Simulation summary

Cl₅CrCs₃ [I4/mcm] was studied in PBE, where its average volume per atom equals 37.0 Å3/atom.
Cs₂I₆RbY [Fm3̄m] was studied in r²SCAN, where its average volume per atom equals 53.8 Å3/atom.
Within r²SCAN, Cr₉K₂PtS₁₆ [P1̄] is found to have an average volume per atom of 18.8 Å3/atom.
Cl₆Cs₂MnPd [P4/mmm] was studied in r2SCAN+U, where its average volume per atom equals 26.2 Å3/atom.
BiS₃Ta [Pma2] was studied in r2SCAN+rVV10, where its average volume per atom equals 21.4 Å3/atom.
Within PBE, HfO2 [P-3m1] (no spin) is found to have an average volume per atom of 17.5 Å3/atom. Experimentally, HfO2 (P21/c) has a volume of 11.53 Å³/atom (diffraction).
Be₂MoNb₂ [P4/mbm] was studied in r²SCAN, where its average volume per atom equals 13.6 Å3/atom.
GaNNd₃ [Pm3̄m] was studied in PBE, where its average volume per atom equals 24.7 Å3/atom.
KCO2F [P-421m] was studied in r²SCAN, where its average volume per atom equals 14.1 Å3/atom.
Within PBE, SrZn₂ [Imma] is found to have an average volume per atom of 24.2 Å3/atom. In the lab, it shows a volume of 24.28 Å³/atom (diffraction).
Within r²SCAN, Be₇Ni₃Sc₂ [P6/mmm] is found to have an average volume per atom of 11.1 Å3/atom.
Br₃HSi [P2₁2₁2₁] was studied in r2SCAN+D4, where its average volume per atom equals 28.9 Å3/atom.